Simulation summary

1. CaFe2O4-type La₂BaO₄: r²SCAN+rVV10 G 42 GPa, Young's modulus 108 GPa
2. orthorhombic Al₁₀Rh₂Sr in Cmcm: r2SCAN meta-GGA G 77 GPa, Young's modulus 188 GPa
3. orthorhombic Ru₂Ge in Pnma: r2SCAN meta-GGA G 98 GPa, Young's modulus 259 GPa
4. monoclinic AuAgS in P2₁/m: r2SCAN meta-GGA G 11 GPa, Young's modulus 30 GPa
5. orthorhombic AlBeNa₃Si₂O₈ in P2₁2₁2: r2SCAN meta-GGA G 52 GPa, Young's modulus 128 GPa
6. orthorhombic BiSrO₂I in Cmcm: r²SCAN+rVV10 G 26 GPa, Young's modulus 64 GPa
7. orthorhombic TaTi₂C₃ in Pnma: r2SCAN meta-GGA G 220 GPa, Young's modulus 527 GPa
8. orthorhombic ZnPtGe in Pnma: r2SCAN meta-GGA G 39 GPa, Young's modulus 107 GPa
9. tetragonal TaTiCrO₆ in P4₂nm: r²SCAN+U G 114 GPa, Young's modulus 295 GPa
10. CdI2-type TiTe₂: r2SCAN meta-GGA G 15 GPa, Young's modulus 37 GPa
11. As2Se2S in C2/m: r²SCAN+rVV10 G 20 GPa, Young's modulus 47 GPa
12. triclinic CrP₂O₇ in P1̄: r²SCAN+U G 44 GPa, Young's modulus 96 GPa
13. tetragonal MnMgTe₂ in I4̄2d: r2SCAN meta-GGA G 13 GPa, Young's modulus 35 GPa
14. moncheite (PtTe₂): r²SCAN+rVV10 G 35 GPa, Young's modulus 87 GPa
15. SrMg2As2 in P-3m1: r²SCAN+rVV10 G 41 GPa, Young's modulus 97 GPa
16. Cs2MgSnTe4 in I-42m: r2SCAN meta-GGA G 9 GPa, Young's modulus 24 GPa
17. orthorhombic Ga₂CoFe₅ in Pbam: r2SCAN meta-GGA G 71 GPa, Young's modulus 185 GPa
18. rhombohedral IrY₆O₁₂ in R3̄: r2SCAN meta-GGA G 72 GPa, Young's modulus 186 GPa
19. trigonal PbTl₂S₂ in P3̄m1: r2SCAN meta-GGA G 12 GPa, Young's modulus 31 GPa
20. Bi5Cu4S10 in C2/m: GGA-PBEsol G 22 GPa, Young's modulus 59 GPa
21. hexagonal CePO₄: r²SCAN+rVV10 G 49 GPa, Young's modulus 127 GPa; vs measured: CePO4 (P21/c): shear modulus 58 GPa (polycrystal), Young's modulus 150 GPa (polycrystal)
22. orthorhombic Co₃Fe₈TiHo in Imm2: r2SCAN meta-GGA G 64 GPa, Young's modulus 168 GPa
23. monoclinic Ga₂Ca₃N₄ in C2/c: r2SCAN meta-GGA G 71 GPa, Young's modulus 178 GPa
24. tetragonal AlCuGeTe₄ in I4̄: r2SCAN meta-GGA G 23 GPa, Young's modulus 56 GPa